Calculations on Sn2WMoS8 (Pmm2) with DFT (LDA) yield a mean density of states in a window of roughly ±0.4 eV centred on EF of 0.353 states/eV per atom.
Calculations on KCuMoN2 (P-4m2) with PET-OMat-S (machine-learned potential) yield an elastic tensor component C11 of 142.8 GPa, an elastic tensor component C12 of 114.4 GPa, an elastic tensor component C13 of 19.69 GPa, an elastic tensor component C33 of 94.95 GPa and an elastic tensor component C44 of -8.15 GPa.
With revPBE, we obtain for hexagonal MgB2 a formation energy of -0.13 eV atom⁻¹. When it is measured, the formation enthalpy is -51.5 kJ/mol (calorimetry).
With PET-OMat-S (machine-learned potential), we obtain for NaFeAs (P4/nmm) (+1% uniaxial strain parallel to [001]) an E_strain of 0.172 meV/atom and an axial stress under uniaxial loading (tensile positive) of 0.303 GPa.
Calculations on Sc3CoC4 (Immm) (-2% uniaxial strain parallel to [100]) with DFT (r2SCAN) yield a maximum first-shell Sc–neighbour separation r_max of 2.370 angstrom and a mean transverse strain ε_trans of 0.495 %.
Calculations on Lu2AlAs3 (P-6m2) with DFT-PBEsol yield an atomic volume of 21.4 Å^3/atom.
With DFT-PBE, we obtain for CdBeSeTe (Pmm2) (remark: without LO-TO splitting) a maximum zone-center phonon frequency (no LO-TO splitting) of 450 cm-1.
With LAK, we obtain for AsGa2AlN4 (P-42m) a theoretical bandgap of 0.00 eV.
Calculations on Mn2SeTe (R3m) with DFT-PBE (remark: not the ground state; doubtful) yield a mean density of states in a window of roughly ±0.2 eV centred on EF of 0.354 states/eV per atom and a spin polarisation in the vicinity of the Fermi level of -38.61 %.
Calculations on InAl2As2Sb (Cm) with DFT-PBE yield an avg. NN distance at the In site (4 neighbors) of 2.718 angstrom.
With DFT (LDA), we obtain for KLaTi2O6 (P4/mmm) (-3% (100) biaxial strain) a c of 7.515 angstrom, a density of 5.563 g/cm^3, an average nearest-neighbour interatomic distance of 2.039 angstrom, a shortest center-to-vertex distance in the K coordination polyhedron of 2.712 angstrom, a maximum first-shell K–neighbour separation r_max of 2.829 angstrom and a lattice strain perpendicular to the (100) planes of 2.051 %.
Calculations on MgZn2O3 (Cmc21) (ordering with Cmc21 symmetry, 33% of pairs unlike) with rigid-ion Morse (force field) yield an atomic volume of 11.8 Å^3/atom.
Calculations on PbSi5C3Ge3 (P3m1) with SevenNet-0 (machine-learned potential) (remark: doubtful: it relaxed to a cell whose proportions differ from the given one's by over 8%) yield a wavenumber of the lowest-lying optical phonon at the Brillouin zone centre (negative if imaginary) of 33.60 cm-1.
With PET-MAD-S 1.6 (machine-learned potential), we obtain for ordered Ta0.75Nb0.25C (I4/mmm) (-2.25% uniaxial strain parallel to [100]) an atomic volume of 11.0 Å^3/atom.
With DFT-PBEsol, we obtain for Mo6CaS8 (R-3) (-0.8% uniaxial strain along [0001]) a mean transverse strain ε_trans of 0.307 %.
Calculations on CdZnSn4O10 (Amm2) (on the lattice of MgZnSn4O10) with DFT (r2SCAN) (remark: doubtful) yield a hole conductivity effective mass (directional harmonic mean) of 1.227 m0.
Calculations on InBP2 (P-6m2) with rev-vdW-DF2 yield a density of 3.369 g/cm^3, an average nearest-neighbour interatomic distance of 2.243 angstrom, a lattice constant a of 3.885 angstrom, a c of 7.072 angstrom and an avg. NN distance at the In site (3 neighbors) of 2.243 angstrom.
Calculations on InBAsSb (Pmm2) with DFT-PBEsol (remark: without LO-TO splitting) yield a maximum zone-center phonon frequency (no LO-TO splitting) of 625 cm-1.
With DFT (LDA), we obtain for GeSSe (P3m1) an elastic tensor component C44 of 12.07 GPa.
Calculations on ordered Sc0.75Al0.25N (R-3m) with DFT-PBE yield a theoretical lowest direct bandgap of 1.514 eV.
Calculations on NiSiN2 (P3m1) with DFT-PBEsol yield a theoretical bandgap of 0.00 eV.
With PBE+D3, we obtain for InGa2N3 (P63mc) (-1.5% (0001) biaxial strain) a theoretical bandgap of 0.46 eV.
With DFT-PBEsol, we obtain for L12 LaSn3 a density of 7.766 g/cm^3, an average nearest-neighbour interatomic distance of 3.345 angstrom, a lattice constant a of 4.730 angstrom and an avg. NN distance at the La site (12 neighbors) of 3.345 angstrom. When it is measured, a = 4.774 Å (quoted from Gambino et al.).
With GFN1-xTB (tight binding), we obtain for Ge2SiC (P3m1) (at 1.5 GPa) a mean density of states in a window of roughly ±0.2 eV centred on EF of 0.444 states/eV per atom and a ⟨vF⟩ of 5.377 10⁵ m/s.